{"formula": "spinel Cr2FeO4", "case": "uniaxially strained by -1% along [110]", "xc": "PBEsol", "volume [Å³ per atom]": 10.1, "experiment": "unstrained Cr2FeO4 (Fd-3m): volume = 10.50 Å³/atom (diffraction)"}
{"formula": "rhombohedral ordered Sn0.5Ge0.5", "sg": "R3m, rhombohedral", "case": "+0.8% (0001) biaxial strain", "xc": "MACE-MPA-0 (machine-learned potential)", "volume [Å³ per atom]": 29.5}
{"formula": "orthorhombic HfPb3F10", "sg": "Pmmm, orthorhombic", "xc": "PBE", "volume [Å³ per atom]": 14.5}
{"formula": "monoclinic Sn2Au2Ag3Pd", "sg": "Pm, monoclinic", "case": "+1% (010) biaxial strain", "xc": "PET-OMat-S (machine-learned potential)", "volume [Å³ per atom]": 19.1}
{"formula": "Ti4AlC2As", "sg": "P-6m2", "xc": "MACE-MPA-0 (machine-learned potential)", "volume [Å³ per atom]": 13.5}
{"formula": "trigonal Ga2NP", "sg": "P3m1, trigonal", "case": "at 10 GPa", "xc": "SevenNet-l3i5 (machine-learned potential)", "volume [Å³ per atom]": 14.5}
{"formula": "fluorite-type NiSi2", "xc": "RPBE", "volume [Å³ per atom]": 13.7, "experiment": "volume = 13.17 Å³/atom (diffraction)"}
{"formula": "cubic ordered Ba0.5Sr0.5TiO3", "sg": "Fm-3m, cubic", "case": "+1% (111) biaxial strain", "xc": "PBE", "volume [Å³ per atom]": 12.9}
{"formula": "monoclinic ordered Ta0.4Nb0.6N", "sg": "C2/m, monoclinic", "case": "at 8 GPa", "xc": "r2SCAN", "volume [Å³ per atom]": 10.5}
{"formula": "hexagonal NiMo", "sg": "P-6m2, hexagonal", "xc": "r2SCAN", "volume [Å³ per atom]": 13.2}
{"formula": "HfZrO4", "sg": "P4/mmm", "xc": "MACE-MPA-0 (machine-learned potential)", "volume [Å³ per atom]": 11.2}
{"formula": "cubic Al4CuMgO8", "sg": "F-43m, cubic", "xc": "SevenNet-l3i5 (machine-learned potential)", "volume [Å³ per atom]": 9.8}
{"formula": "cubic ZnCdPdEu", "sg": "F-43m, cubic", "xc": "MACE-MPA-0 (machine-learned potential)", "volume [Å³ per atom]": 21.8}
{"formula": "hexagonal Ti2NBr", "sg": "P-6m2, hexagonal", "case": "+2% (0001) biaxial strain", "xc": "PBE", "volume [Å³ per atom]": 14.2}
{"formula": "tetragonal SrAsNO2", "sg": "P4/mmm, tetragonal", "xc": "PBEsol", "volume [Å³ per atom]": 11.4}
{"formula": "rhombohedral ordered Ga0.5Al0.5As0.5Sb0.5", "sg": "R3m, rhombohedral", "case": "uniaxially strained by +1.5% along [0001]", "xc": "PET-OMAD-S (machine-learned potential)", "volume [Å³ per atom]": 25.8}
{"formula": "antipolar orthorhombic HfO2", "xc": "PBEsol", "volume [Å³ per atom]": 11.3, "experiment": "volume = 11.04 Å³/atom (diffraction)"}
{"formula": "trigonal TiSi3O8", "sg": "P3m1, trigonal", "xc": "PBEsol", "volume [Å³ per atom]": 18.7}
{"formula": "rhombohedral ordered Ga3.5Al0.5NP3", "sg": "R3m, rhombohedral", "xc": "PBE", "volume [Å³ per atom]": 18.4}
{"formula": "cubic TaSe2", "sg": "Pa-3, cubic", "xc": "r2SCAN+rVV10", "volume [Å³ per atom]": 21.3, "experiment": "TaSe2 (P63/mmc): volume = 21.75 Å³/atom (diffraction)"}
{"formula": "tetragonal perovskite TiPbO3", "case": "uniaxially strained by +1.2% along [001]", "xc": "SevenNet-l3i5 (machine-learned potential)", "volume [Å³ per atom]": 14.3, "experiment": "unstrained TiPbO3 (P4mm): volume = 12.67 Å³/atom (158 K, diffraction)"}
{"formula": "defect pyrochlore W2CsO6", "xc": "PBE", "volume [Å³ per atom]": 15.7}
{"formula": "InScN2", "sg": "P3m1", "xc": "PBEsol", "volume [Å³ per atom]": 14.8}
{"formula": "orthorhombic AlGa2As3", "sg": "Imm2, orthorhombic", "case": "+0.75% (001) biaxial strain", "xc": "PET-OMAD-S (machine-learned potential)", "volume [Å³ per atom]": 23.0}
{"formula": "Pd2Si", "sg": "P63/mmc", "xc": "LDA", "volume [Å³ per atom]": 13.6, "experiment": "Pd2Si (P-62m): volume = 13.94 Å³/atom (diffraction)"}
{"formula": "monoclinic SnHfSi2O8", "sg": "Pm, monoclinic", "xc": "r2SCAN", "volume [Å³ per atom]": 10.0}
{"formula": "orthorhombic Ta2CdZnO7", "sg": "Imma, orthorhombic", "xc": "r2SCAN", "volume [Å³ per atom]": 12.4}
{"formula": "double perovskite Cs2AgInBr6", "sg": "Fm-3m", "xc": "PET-OMat-S (machine-learned potential)", "volume [Å³ per atom]": 35.2}
{"formula": "hexagonal BN", "case": "uniaxially strained by -3% along [1-100]", "xc": "LDA", "volume [Å³ per atom]": 8.5, "experiment": "unstrained BN (P63/mmc): volume = 9.04 Å³/atom (diffraction)"}
{"formula": "monoclinic VTiHf2O8", "sg": "Pm, monoclinic", "case": "+2.25% (010) biaxial strain", "xc": "PBEsol", "volume [Å³ per atom]": 18.8}
{"formula": "Co2PtNi", "sg": "Cmmm", "xc": "PBE", "volume [Å³ per atom]": 12.3}
{"formula": "Ge9Si", "sg": "R3m", "xc": "PBE", "volume [Å³ per atom]": 23.4}